Simulation summary

## YCuGa₂Al₄ (P4/mmm)
r2SCAN meta-GGA results
volume: 17.7 Å³ per atom

## LuHfSbO₆ (P312), on the lattice of LaHfSbO6
r2SCAN meta-GGA results
lowest optical phonon at the zone centre (negative if imaginary): 73.24 cm⁻¹
mean electronic relative permittivity: 3.872
long-wavelength refractive index (mean over directions): 1.968
birefringence (extraordinary less ordinary index): -0.144

## SnSe (R3̄m), on the lattice of GeSe
rVV10 results
lowest optical phonon at the zone centre (negative if imaginary): 61.90 cm⁻¹

## Ba₄GeS₅ (I4)
r2SCAN meta-GGA results
electron effective mass: 0.49 electron masses

## BaPtBiO6 (P312), -0.5% uniaxial strain along [11-20]
MACE-MPA-0 (machine-learned potential) results
volume: 17.3 Å³ per atom

## Heusler TiCu₂Al
vdW-DF3-opt2 results
volume: 13.3 Å³ per atom
expt.: volume = 13.66 Å³/atom (diffraction)

## KLi₂As (Pmmn)
MACE-MPA-0+D3(BJ) (machine-learned potential) results
volume: 22.2 Å³ per atom

## Cs₂Ga₂As₂O (C2/m)
SCAN results
remark: doubtful: it includes the strain energy of another functional's geometry
formation energy: -0.95 eV per atom

## BaSiF₆ (Fm3̄m)
PET-MAD-S 1.6 (machine-learned potential) results
shear modulus (Hill average): 11.68 GPa
Young's modulus (Hill average): 32.63 GPa
elastic constant C11: 118.4 GPa
elastic constant C12: 20.01 GPa
elastic constant C44: 1.65 GPa
Poisson's ratio (Hill average): 0.397

## Mn₂HgSeTe₂ (Cm)
HSE06 hybrid DFT results
remark: not the ground state
volume: 31.3 Å³ per atom

## InAl₃P₂As₂ (Amm2)
PET-MAD-S 1.6 (machine-learned potential) results
formation energy: -0.58 eV per atom

## PdAuAgIn (P42/mmc)
r2SCAN meta-GGA results
resistivity from phonons at 300 K (in the basal plane): 7.768 μΩ cm
resistivity from phonons at 300 K (along c): 8.249 μΩ cm
electron-phonon coupling constant λ: 0.340
electrons' mean free path at 300 K: 12.54 nm